Q: What does HSE06@PBE give for BaPCl (space group Cc) (-3% biaxial strain in the (001) plane)?
A: The calculated energy band gap is 1.60 eV.

Task: estimate the HSE06@PBE result for CsTlF3 (cesium thallium fluoride) (space group Fm-3m) ((110)-plane biaxial strain: +1.6%).
Answer: calculated energy band gap 3.38 eV

Task: estimate the HSE03 result for hexagonal GeSb4Te7 (space group P-3m1) (-1.2% biaxial strain in the (0001) plane).
Answer: calculated energy band gap 0.42 eV
As measured, GeSb4Te7 (amorphous) has an optical gap of 0.5 eV (film, optical transmission).

Task: estimate the r²SCAN result for Heusler MgNi2In ((001)-plane biaxial strain: +1.5%).
Answer: calculated energy band gap 0.00 eV

Q: What does DFT-LDA give for ordered W0.5Mo0.5Se0.25Te1.75 (space group Pm) ((001)-plane biaxial strain: +2%)?
A: The calculated energy band gap is 0.00 eV.

Task: estimate the PW91 result for EuCdZnP2 (europium cadmium zinc phosphide) (space group P3m1).
Answer: calculated energy band gap 0.00 eV

Q: What does GW (G₀W₀@PBEsol) give for WO3 (tungsten oxide) (space group Pm-3m) ((001)-plane biaxial strain: -0.75%)?
A: The calculated energy band gap is 1.10 eV.
When unstrained WO3 (phase not stated) is measured, the band gap is 2.7 eV (indirect, approximate).

Q: What does GW (G₀W₀@PBE) give for hexagonal Na3Sb (space group P63/mmc)?
A: The calculated energy band gap is 1.02 eV.
In experiments on it, the band gap is 1.1 eV (hexagonal, Na3As type, n-type).

Task: estimate the HSE result for rock-salt CaSe (space group Fm-3m) (ε_[110] = +1.5%, uniaxial).
Answer: calculated energy band gap 3.09 eV
In the lab, unstrained CaSe (NaCl structure, Fm-3m) shows a band gap of 3.85 eV (2 K, indirect, X-Gamma).

Task: estimate the HSE06@PBE result for an ultrathin sheet of GaGe2SbS5.
Answer: calculated energy band gap 0.90 eV

Q: What does mBJ give for dolomite-type CaB2SnO6?
A: The calculated energy band gap is 5.30 eV.

Task: estimate the MS2 result for LaMoP3 (lanthanum molybdenum phosphide) (space group Ama2).
Answer: calculated energy band gap 0.00 eV

Task: estimate the PBEsol+D3 result for Al2InN3 (aluminum indium nitride) (space group P-3m1) ((0001) biaxial strain, ε∥ = +2%, ε⊥ = 0).
Answer: calculated energy band gap 1.98 eV

Task: estimate the HSE03 result for Y2HfTiO7 (space group Cm) (-3% biaxial strain in the (010) plane, other dimensions held).
Answer: calculated energy band gap 5.62 eV

Q: What does HSE06+D3(BJ) give for Ga3P2As (space group P3m1)?
A: The calculated energy band gap is 2.08 eV.

Task: estimate the vdW-DF-cx result for ordered Mg0.5Zn0.5O (space group P4mm) (ε_[001] = +0.75%, uniaxial).
Answer: calculated energy band gap 2.00 eV
Experimentally, Mg0.5Zn0.5O (alloy, P63mc) has a band gap of 4.5 eV (film).

Q: What does MS2 give for ZrWSi4 (space group F222)?
A: The calculated energy band gap is 0.00 eV.

Q: What does LAK give for intermetallic LiMg2Tl (space group Fm-3m)?
A: The calculated energy band gap is 0.00 eV.

Q: What does HSE06@PBE give for MgSO4 (space group Cmcm) (+3.6% shear strain between [010] and [100])?
A: The calculated energy band gap is 7.49 eV.

Task: estimate the GGA-PBEsol result for SnCO4 (space group I-4) ((001)-plane biaxial strain: -2.4%).
Answer: calculated energy band gap 2.50 eV

Q: What does GGA-PBE give for RuCoNi2Si8 (ruthenium cobalt nickel silicide) (space group P2/m) (at a pressure of 2.5 GPa)?
A: The calculated energy band gap is 0.00 eV.

Task: estimate the r2SCAN+D3(BJ) result for β-Sn3N4.
Answer: calculated energy band gap 0.54 eV
Experimentally, Sn3N4 (γ, spinel, Fd-3m) has a band gap of 1.6 eV (direct, approximate).

Q: What does PBEsol+D3(BJ) give for tetragonal SnO ((001)-plane biaxial strain: +1.5%)?
A: The calculated energy band gap is 0.17 eV.
In the lab, unstrained SnO (P4/nmm) shows a band gap of 0.7 eV (indirect, approximate).

Task: estimate the GGA-PBE result for CdZn5S3Se3 (space group Cm) ((001) biaxial strain, ε∥ = -1.5%, ε⊥ = 0).
Answer: calculated energy band gap 1.54 eV